{"compound": "C54 TiSi2", "space_group": "Fddd", "system": "-1.5% uniaxial strain along [010]", "method": "PET-OMat-S (machine-learned potential)", "mean atomic volume [Å³/atom]": 14, "observed": "unstrained TiSi2 (Fddd): volume = 14.14 Å³/atom (diffraction)"}
{"compound": "zinc blende ZnS", "space_group": "#216", "system": "-0.75% uniaxial strain along [111]", "method": "PBEsol", "remark": "doubtful", "uniaxial stress (tension positive) [GPa]": -1.074}
{"compound": "rock salt SrSe", "system": "-3% biaxial strain in the (001) plane", "method": "r2SCAN", "calculated band gap Eg [eV]": 2.5, "observed": "unstrained SrSe (NaCl structure, Fm-3m): band gap = 3.81 eV (2 K, indirect, X-Gamma)"}
{"compound": "K2Te", "space_group": "#225", "system": "at 1.5 GPa", "method": "PBE", "calculated smallest direct gap [eV]": 2.585}
{"compound": "B2NP", "space_group": "#115", "method": "GFN1-xTB (tight binding)", "electron effective mass m* [m₀]": 0.97}
{"compound": "wurtzite BeO", "space_group": "#186", "system": "at 6 GPa", "method": "TASK", "hole effective mass (harmonic mean over directions) [m₀]": 1.073}
{"compound": "zinc blende CdTe", "system": "+1.2% biaxial strain in the (001) plane", "method": "PBEsol", "Hill-averaged Poisson ratio": 0.343, "polycrystalline longitudinal sound velocity [km s⁻¹]": 3.203, "transverse wave speed cT in a polycrystalline solid [km s⁻¹]": 1.567, "ΘD (elastic) [K]": 160.8, "observed": "unstrained CdTe (sphalerite, F-43m): Debye temperature = 164 K (0 K); unstrained CdTe (zincblende, F-43m): Poisson's ratio = 0.41, longitudinal speed of sound = 3.4 km/s (300 K), transverse speed of sound = 1.7 km/s (300 K)"}
{"compound": "β-cristobalite SiO2", "space_group": "I-42d", "system": "+1% biaxial strain in the (001) plane", "method": "PBEsol", "lowest optical phonon frequency at Γ (imaginary shown as negative) [cm^-1]": 116.3}